CdZnSeTe(11-20) surface (space group R3m), 4.3-Å-thick slab / r²SCAN / valence band maximum below the vacuum level: 5.81 eV
Ti3Al3Si2C4 (space group P3m1), neutral aluminum vacancy defect (Vac_{Al}) (site 2 of 3), relative to the pure elements, supercell of 48 atoms / GGA-PBE (remark: doubtful: it includes the strain energy of another functional's geometry) / energy of formation: 3.82 eV
Sr2ZrSnO6 (space group I4/m), (100) surface, 8.7 Å film / GGA-PBE / surface energy: 1.07 J/m²
EuGe2-type calcium disilicide(11-20) surface, 3.9-Å-thick slab / DFT-LDA (remark: doubtful: it includes the strain energy of another functional's geometry) / surface energy: 1.02 J/m²
ordered Si0.5Ge0.25Sn0.25 (space group P-4m2), arsenic atom occupying a tin lattice site (As_{Sn}), 1 out of 8 / r²SCAN / lattice constant a: 4.065 Å / unit-cell edge length c: 5.776 Å / ⟨dNN⟩ (dopant site, 4-fold coordination): 2.455 Å / relative variation of the volume per atom: -1.251 %
hübnerite (manganese(II) tungstate) / GGA-PBEsol / smallest interatomic separation: 1.819 Å
orthorhombic ruthenium diboride / r²SCAN / electronic density of states near the Fermi level (within about 0.4 eV): 0.230 states/eV per atom
4H-silicon carbide / r²SCAN / computed largest spacing between adjacent energy levels near the Fermi level: 2.632 eV / computed E_gap (HOMO-LUMO): 2.632 eV [experiment: band gap = 3.2 eV (4H, scanning tunnelling spectroscopy)]
lithium hexafluorotitanate(001) surface (space group P4_2/mnm), 4.5-Å-thick slab / r²SCAN / surface energy: 0.34 J/m²
NiCu2(001) surface (space group I4/mmm), 10.6-Å-thick slab / GGA-PBEsol / WF: 4.77 eV
Cu7AuAg4Sn4 (space group P-43m) / r2SCAN+rVV10 / electronic density of states near the Fermi level (within about 0.4 eV): 0.215 states/eV per atom
beta-gallium(III) oxide(100) surface (space group C2/m), 6.0-Å-thick slab / GGA-PBE / E_vac − E_CBM: 4.78 eV [experiment: electron affinity = 4 eV (single crystal, (100) face, photoemission spectroscopy)]